Calculated properties

| Crystal | Space group | System | Functional | Remark | Result | observed |
|---|---|---|---|---|---|---|
| BN | Fmm2 | -2.4% uniaxial strain along [100] | r2SCAN+rVV10 | - | m_e* 0.45 m_0 | - |
| bct Sn | I4/mmm, #139 | uniaxial strain ∥ [100]: -1.2% | AM05 | - | density of states N(E) averaged over approximately E_F ± 0.2 eV 0.538 states/eV per atom; mean carrier speed at the Fermi energy 15.16 10⁵ m/s; strain energy E_s 0.541 meV atom⁻¹; applied uniaxial stress (σ > 0 for tension) -0.410 GPa | - |
| tetragonal MnPd2Sb | P4/mmm, #123 | AFM stacking of FM (001) layers | DFT-PBE | - | density ρ 9.739 g/cc; average distance from each atom to its closest neighbor 2.851 angstrom | - |
| orthorhombic ordered Ta0.75Nb0.25C | Pmmm, #47 | - | DFT (r2SCAN) | - | lattice constant a 3.162 angstrom; b 4.474 angstrom; lattice parameter c 6.322 angstrom; density ρ 12.70 g/cc; average distance from each atom to its closest neighbor 2.225 angstrom | - |
| cubic BaSrTi2O6 | Fm-3m, #225 | uniaxial strain ∥ [110]: +0.5% | DFT (r2SCAN) | - | m_e* 0.62 m_0 | - |
| orthorhombic In2O3 | Pbcn, #60 | biaxial ε_∥ = -0.5%, (100) plane | DFT-PBE | - | longest In–X distance (X = first-shell neighbor) 2.342 angstrom; strain perpendicular to the (100) plane 0.550 % | - |
| tetragonal CdSn5O6 | P4mm, #99 | - | rev-vdW-DF2 | - | cell volume per atom 18.1 A^3/atom | - |
| Bi3SbTe6 | - | sheet, +2.4% uniaxial strain along a shortest lattice vector | RPBE | - | calculated smallest direct gap 1.053 eV | - |
| orthorhombic Ag5PS4Cl2 | Amm2, #38 | uniaxial strain ∥ [001]: +1% | PBE+D3 | - | m_e* 0.24 m_0 | - |
| tetragonal LaCuOSe | P4/nmm, #129 | biaxial ε_∥ = -1.5%, (110) plane | AM05 | - | cell volume per atom 17.4 A^3/atom | unstrained LaCuOSe (P4/nmm): volume = 18.19 Å³/atom (diffraction) |
| half-Heusler VFeSb | - | - | DFT-PBE | doubtful | ΔE_f -0.22 eV/atom | - |
| CdHg3Zn2S6 | P3m1 | - | SevenNet-l3i5 (machine-learned potential) | - | wavenumber of the lowest-lying optical phonon at the Brillouin zone centre (negative if imaginary) 20.17 cm^-1 | - |
| rhombohedral InGaZnO4 | R3m, #160 | biaxial ε_∥ = +0.8%, (0001) plane | r2SCAN+rVV10 | doubtful | m_h* (harmonic average over directions) 1.206 m_0 | - |
| monoclinic TaNb2C3 | C2/m, #12 | C2/m ordering | DFT-PBE | - | density of states N(E) averaged over approximately E_F ± 0.4 eV 0.355 states/eV per atom; relative energy vs. Immm ordering 0.488 meV atom⁻¹ | - |
| cristobalite-type BPO4 | I-4, #82 | uniaxial [110] strain of -1.5%, laterally clamped | DFT (r2SCAN) | - | strain energy E_s 0.908 meV atom⁻¹; applied uniaxial stress (σ > 0 for tension) -1.855 GPa | - |
| Mo4S3Se2Te3 | Pm | +3% biaxial strain in the (001) plane, other dimensions held | PBE+D3(BJ) | doubtful | m_e* 0.63 m_0 | - |
| hexagonal Ho2Mn12Sb3P4 | P-6, #174 | - | DFT-PBE | - | ΔE_f -0.39 eV/atom | - |
| monoclinic Hf2ZrTiSi4 | Pm, #6 | biaxial ε_∥ = +1.6%, (010) plane | PET-OMAD-S (machine-learned potential) | - | strain energy E_s 6.217 meV atom⁻¹; mean in-plane normal stress in the tension-positive convention 3.678 GPa | - |
| trigonal HfZrGeO6 | P3m1, #156 | - | CHGNet 0.3.0 (machine-learned potential) | - | isotropic shear modulus μ (Hill approximation) 66.70 GPa; aggregate Young's modulus Y (VRH) 183.3 GPa; elastic modulus C11 317.0 GPa; elastic modulus C12 187.7 GPa; elastic modulus C13 219.6 GPa; elastic modulus C33 302.6 GPa | - |
| Si4Ge3C | P-43m | -0.5% uniaxial strain along [111] | MS2 | - | N(E_F) 0.029 states/eV per atom | - |
| B2 PdIn | - | at 9 gigapascals | DFT (r2SCAN) | - | calculated E_g 0.00 eV | PdIn (B2, Pm-3m) at ambient pressure: band gap = 0 eV (a metal, no gap) |
| monoclinic ScLuO3 | P21/m, #11 | - | DFT-PBEsol | - | density ρ 7.545 g/cc; average distance from each atom to its closest neighbor 2.085 angstrom; lattice constant a 5.671 angstrom; b 3.295 angstrom; lattice parameter c 6.335 angstrom; cell angle beta (conventional cell) 94.97 deg | - |
| cubic Ba2CaTeO6 | Fm-3m, #225 | at 12 gigapascals | DFT-PBEsol | without LO-TO splitting | top zone-centre optical mode 812 cm^-1 | Ba2CaTeO6 (Fm-3m) at ambient pressure: highest zone-centre phonon = 748 cm⁻¹ (powder, Raman) |
| tetragonal SrCu2S2 | I4/mmm, #139 | using the BaCu2S2 cell parameters | DFT (r2SCAN) | - | isotropic shear modulus μ (Hill approximation) 15.17 GPa; aggregate Young's modulus Y (VRH) 41.65 GPa; elastic modulus C11 120.1 GPa; elastic modulus C12 6.16 GPa; elastic modulus C13 32.66 GPa | - |